{"formula": "diamond cubic elemental silicon", "sg": "Fd-3m, #227", "lab value": "highest zone-centre phonon 520 cm⁻¹ (diamond cubic, single crystal, micro-Raman)", "xc": "SevenNet-0 (machine-learned potential)", "remark": "without LO-TO splitting", "highest-frequency Γ mode without LO–TO splitting [cm^-1]": 417}